- Cs4CoO2I (Cmmm): r²SCAN net magnetic moment μ 0.00 μ_B/atom
- Rb2W3Mo3Te6 (P-6): TASK theoretical energy difference ΔEg between the smallest direct and fundamental band gaps in TASK 0.26 eV
- Cu2ScO4 (P42/mmc): r²SCAN maximum atomic magnetic moment μ_max 0.24 μB, magnetisation μ0M 0.00 T, absolute spin polarisation at the Fermi level 0.0 %, FM stabilisation energy against the most favourable competing order -12 meV per magnetic atom
- potassium pentafluorotellurate (KTeF5) (I4mm): PBE0 mean atomic volume 27.1 Å³ per atom; vs experiment: KTeF5 (Pbcm): volume = 17.39 Å³/atom (diffraction)
- Fe2Co6H (I4/mmm): r²SCAN mean atomic volume 10.2 Å³ per atom
- barium tetrafluorostannate (BaSnF4) (P4/mmm): r²SCAN theoretical band gap Eg 3.08 eV
- LiCaIr (F-43m): r²SCAN D_calc 6.13 g/cm³, atomisation energy per atom 3.49 eV/atom
- Sr2Cu3O4Cl2 (I4/mmm): r2SCAN+rVV10 D_calc 4.50 g/cm³, signed distance to the hull of all other phases (positive above) 37 meV per atom, atomisation energy per atom 4.57 eV/atom